PbBrI (R-3m), 2 GPa / rVV10 / mean atomic volume 35.8 Å3/atom
LaHTeSe (Pm) / MACE-MPA-0 (machine-learned potential) / mean atomic volume 28.0 Å3/atom
AlGeTe3 (P-31m) / optB86b-vdW / mean atomic volume 30.0 Å3/atom
Au5Lu (F-43m) / GGA-PBEsol / formation energy -0.40 eV atom⁻¹
AlTaO4 (Cmmm) / GGA-PBEsol / mean atomic volume 10.3 Å3/atom; vs experiment: AlTaO4 (C2/m): volume = 11.73 Å³/atom (diffraction)
ScCsSe2 (R-3m) / LAK / average electron effective mass 0.55 m_e
Li3Hf2ZrSe6 (P-31m) / HSE / formation energy -1.46 eV atom⁻¹
Rb2NaRhBr6 (P-3m1) / r2SCAN+D3(BJ) / formation energy -1.57 eV atom⁻¹